{"formula": "Ag1 B1 Pt1", "sg": "P-3m1, #164", "case": "4/4 superlattice", "xc": "PBEsol", "heat of formation [eV atom⁻¹]": 0.24}
{"formula": "VFeNi2", "sg": "P4/mmm", "xc": "rMS-RPBEl", "remark": "doubtful: it includes the strain energy of another functional's geometry", "heat of formation [eV atom⁻¹]": -0.19}
{"formula": "Co4 Sn1 U1", "sg": "F-43m, #216", "xc": "PBEsol", "heat of formation [eV atom⁻¹]": -0.13}
{"formula": "K2AlRhSeS3", "sg": "Cm", "case": "2 + 2 superlattice", "xc": "r²SCAN", "heat of formation [eV atom⁻¹]": -1.14}
{"formula": "Al1 Ga1 Re2 Si2", "sg": "P2_1/m, #11", "case": "2/2 superlattice", "xc": "PET-OMAD-S (machine-learned potential)", "heat of formation [eV atom⁻¹]": -0.44}
{"formula": "Ti4In", "sg": "Immm", "xc": "PBEsol", "heat of formation [eV atom⁻¹]": -0.09}
{"formula": "VCr2", "sg": "I4/mmm", "xc": "PBEsol", "heat of formation [eV atom⁻¹]": -0.09}
{"formula": "B1 C1 Ni2 Rh4 Sc2", "sg": "P4/mmm, #123", "case": "1/1 superlattice", "xc": "SevenNet-0 (machine-learned potential)", "heat of formation [eV atom⁻¹]": -0.59}
{"formula": "α-silver aluminum oxide", "xc": "RPA@r2SCAN", "heat of formation [eV atom⁻¹]": -2.21}
{"formula": "ε-Ag3Sn", "sg": "Pmmn, #59", "xc": "r²SCAN", "heat of formation [eV atom⁻¹]": 0.02, "experiment": "formation enthalpy -18.8 kJ/mol (extrapolated from measurements at 327 to 427 K, at 298 K, by electromotive force measurements)"}
{"formula": "P1 Sb1 Si1 Zn1", "sg": "Cc, #9", "xc": "HSE06", "heat of formation [eV atom⁻¹]": -0.17}
{"formula": "rock-salt indium(III) nitride", "sg": "Fm-3m, #225", "xc": "r²SCAN", "heat of formation [eV atom⁻¹]": 0.07, "experiment": "InN (P63mc): formation enthalpy -0.104 eV/atom (298 K)"}